Calculated properties

| crystal | symmetry | system | functional | remark | result | lab value |
|---|---|---|---|---|---|---|
| Tl3AsSe3 | R3m, rhombohedral | +2.25% [1-100] uniaxial strain | PET-OMAD-S (machine-learned potential) | - | average volume per atom 28.0 Å³ per atom | unstrained Tl3AsSe3 (R3m): volume 28.50 Å³/atom (diffraction) |
| ordered Mg0.5Cd0.5S0.25Se0.5Te0.25 | Amm2, orthorhombic | - | B1WC | - | calculated electronic band gap 1.92 eV | - |
| AgHS | Pmc21, orthorhombic | - | GLLB-SC | - | reciprocal of the direction-averaged inverse hole effective mass 0.613 m₀ | - |
| intermetallic MnAu5 | Pmmn, orthorhombic | FM state | SCAN | - | calculated electronic band gap 0.00 eV | - |
| CuCoSnSe4 | Imma | - | DFT-r2SCAN | - | E_form -0.36 eV per atom | - |
| nickel iron selenide NiFe2Se4 | C2/m, monoclinic | - | DFT-r2SCAN | doubtful | electronic density of states near the Fermi level (within about 0.2 eV) 0.591 states/eV per atom; spin polarization around the Fermi energy 14.19 %; largest local magnetic moment (spin contribution) 3.063 μ_B | - |
| ZrSiGe2 | Pmm2, orthorhombic | - | DFT-HSE06 | - | softest optical mode frequency at q = 0 (negative if unstable) -94.18 cm-1 | - |
| CaNi2AlSi | I-4m2 | - | AM05 | - | calculated electronic band gap 0.00 eV | - |
| intermetallic TiRhCoPb | F-43m, cubic | - | DFT (LDA) | not the ground state | electronic density of states near the Fermi level (within about 0.2 eV) 1.063 states/eV per atom; mean magnitude of the group velocity on the Fermi surface 1.722 10⁵ m/s; spin polarization around the Fermi energy -22.99 %; largest local magnetic moment (spin contribution) 1.051 μ_B | - |
| C10H8I2N2Pt | C2/c, monoclinic | at 6 gigapascals | HSE03 | - | calculated electronic band gap 1.90 eV | - |
| PdO2F2 | P-1, triclinic | at 0.5 gigapascals | HSE06+D3 | - | longest F–X distance (X = first-shell neighbor) 2.112 angstrom; relative volume change -1.867 % | - |
| ZnCdHg4Se2Te4 | C2, monoclinic | - | DFT-r2SCAN | - | E_form -0.29 eV per atom | - |
| Ba4Ta2O9 | P63/m | - | DFT-HSE06 | - | average volume per atom 17.7 Å³ per atom | volume 17.83 Å³/atom (diffraction) |
| MnNi3Ga2 | P-3m1 | spins 120° spiral | DFT (LDA) | - | electronic density of states near the Fermi level (within about 0.4 eV) 0.645 states/eV per atom; largest local magnetic moment (spin contribution) 3.034 μ_B | - |
| NiGe | C2/m | +0.5% biaxial strain in the (001) plane | DFT-HSE06 | - | calculated electronic band gap 0.00 eV | - |
| Rh2Pt7 | Fmmm | - | PET-OMat-S (machine-learned potential) | - | E_form -0.01 eV per atom | - |